{"compound": "Ni3Sn", "space_group": "P63/mmc", "method": "SCAN", "remark": "doubtful: it includes the strain energy of another functional's geometry", "E_f [eV/atom]": -0.1, "experiment": "formation enthalpy -24.6 kcal/mol (MgCd3 type, 298 K)"}
{"compound": "CoZnSn", "space_group": "Amm2, No. 38", "method": "PBEsol+DMFT", "maximum dynamically screened moment of a d shell in the paramagnetic state [Bohr magnetons]": 0.156, "instantaneous d-shell moment (maximum over sites) [Bohr magnetons]": 1.342, "mass enhancement factor": 1.327}
{"compound": "V6MoFe", "space_group": "Pm-3, No. 200", "method": "HSE06", "calculated band gap [eV]": 0.0}
{"compound": "Sr2Y2CuAgSeSTe4", "space_group": "Amm2, No. 38", "system": "superlattice period 1 + 1", "method": "r2SCAN", "electron effective mass [m_e]": 0.50}
{"compound": "NaCuMnTeSe", "space_group": "P3m1, No. 156", "system": "superlattice period 3 + 3", "method": "r2SCAN", "average volume per atom [Å^3/atom]": 23}
{"compound": "Sc2Ru", "space_group": "P4/mmm, No. 123", "method": "vdW-DF-cx", "D(E) averaged from about 0.4 eV below to about 0.4 eV above EF [states/eV per atom]": 0.937}
{"compound": "AuNiO2", "space_group": "R-3m, No. 166", "method": "r2SCAN", "net spin moment [μ_B/atom]": 0.3}
{"compound": "Ag2CuNiIn4", "space_group": "P-6m2, No. 187", "system": "superlattice period 2 + 2", "method": "HSE06", "calculated band gap [eV]": 0.0}
{"compound": "TaNbAu6Zn4", "space_group": "P4/mmm, No. 123", "system": "superlattice period 1 + 1", "method": "r2SCAN", "D_calc [g/cc]": 14.61, "mean nearest-neighbour distance [Å]": 2.776, "a-axis lattice constant [Å]": 2.959, "lattice constant c [Å]": 22.30, "mean separation ⟨d⟩ between niobium and its 12 closest neighbors [Å]": 2.912, "mean separation ⟨d⟩ between tantalum and its 12 closest neighbors [Å]": 2.903}
{"compound": "IrIn2Sn2", "space_group": "P4/nbm, No. 125", "system": "superlattice period 2 + 2", "method": "PBEsol", "D(E) averaged from about 0.4 eV below to about 0.4 eV above EF [states/eV per atom]": 0.464}
{"compound": "Cr4In", "space_group": "I4/m, No. 87", "method": "HSE06", "remark": "not the ground state; doubtful", "calculated band gap [eV]": 0.0}
{"compound": "ZrGeO4 (zirconium orthogermanate)", "space_group": "I4_1/a, No. 88", "method": "PET-OMAD-S (machine-learned potential)", "average volume per atom [Å^3/atom]": 10, "experiment": "volume 10.41 Å³/atom (diffraction)"}
{"compound": "In2O (diindium monoxide)", "system": "sheet, two monolayers stacked with a 180° twist, indium above indium", "method": "HSE06", "remark": "doubtful: this k-mesh is coarse for a metal", "E_vac − EF [eV]": 4.2}
{"compound": "Ag2ZnCdInGa", "space_group": "Pm", "system": "2 + 2 superlattice", "method": "r2SCAN+SOC", "remark": "doubtful: it includes the strain energy of another functional's geometry", "E_f [eV/atom]": 0.0}
{"compound": "NaLiPbGeBr6", "space_group": "R3, No. 146", "method": "HSE06", "E_f [eV/atom]": -1.2}
{"compound": "Cr2P", "space_group": "Fm-3m", "method": "HSE06", "net spin moment [μ_B/atom]": 2.1}
{"compound": "rhombohedral cesium triiodogermanate", "method": "LAK", "remark": "doubtful: the k-mesh, or the interpolation on it, may be too coarse", "hole eff. mass (directional harmonic avg.) [m_e]": 0.117}
{"compound": "tetragonal chromium monoboride", "method": "HSE06", "D(E) averaged from about 0.4 eV below to about 0.4 eV above EF [states/eV per atom]": 0.391}
{"compound": "Hf3Zr3Ge2N", "space_group": "P31m, No. 157", "system": "superlattice period 1 + 1", "method": "HLE17", "calculated band gap [eV]": 0.0}
{"compound": "orthorhombic tungsten hemicarbide", "method": "PBEsol", "E_f [eV/atom]": -0.1, "experiment": "W2C (hexagonal): formation enthalpy -26.4 kJ/mol (298 K)"}
{"compound": "Au2NiRhO4", "space_group": "R-3m, No. 166", "system": "superlattice period 2 + 2", "method": "PET-OMat-S (machine-learned potential)", "average volume per atom [Å^3/atom]": 13}
{"compound": "Mo3W3Si2", "space_group": "R32, No. 155", "system": "superlattice period 1 + 1", "method": "r2SCAN+D3(BJ)-ATM+SOC", "E_f [eV/atom]": -0.2}
{"compound": "Rb2MnBr2Cl2", "space_group": "I4/mmm", "system": "1 + 1 superlattice", "method": "HSE06", "remark": "not the ground state", "net spin moment [μ_B/atom]": 0.7}
{"compound": "Sr2SiGeO6", "space_group": "Pmma, No. 51", "system": "superlattice period 2 + 2", "method": "PBEsol", "E_f [eV/atom]": -2.6}
{"compound": "cubic ceric oxide", "method": "PBEsol", "average volume per atom [Å^3/atom]": 13, "experiment": "volume 13.19 Å³/atom (295 K, diffraction)"}
{"compound": "NiSnBiSb", "space_group": "Pm", "system": "1 + 1 superlattice", "method": "PBEsol", "average volume per atom [Å^3/atom]": 29}
{"compound": "AgGa2S3Br", "space_group": "Cm, No. 8", "method": "MS2", "remark": "doubtful: it includes the strain energy of another functional's geometry", "E_f [eV/atom]": -0.6}
{"compound": "V10PtRh", "space_group": "Pmma, No. 51", "system": "superlattice period 2 + 2", "method": "HSE06", "D(E) averaged from about 0.4 eV below to about 0.4 eV above EF [states/eV per atom]": 0.529}
{"compound": "TiSiO4", "space_group": "I41/amd", "method": "HSE06", "remark": "doubtful", "electron effective mass [m_e]": 4.43}
{"compound": "TaTiIr2Rh2Zn2", "space_group": "P-4m2, No. 115", "system": "superlattice period 2 + 2", "method": "r2SCAN", "average volume per atom [Å^3/atom]": 14}
{"compound": "Cs2NiRhS4", "space_group": "P2/m", "system": "1 + 1 superlattice", "method": "SOGGA", "D(E) averaged from about 0.4 eV below to about 0.4 eV above EF [states/eV per atom]": 0.362, "spin polarization near EF [%]": 40.03, "maximum site-projected spin moment [Bohr magnetons]": 0.638}
{"compound": "Sn2ZnCdTe4", "space_group": "P3m1, No. 156", "system": "superlattice period 2 + 2", "method": "optPBE-vdW", "average volume per atom [Å^3/atom]": 37}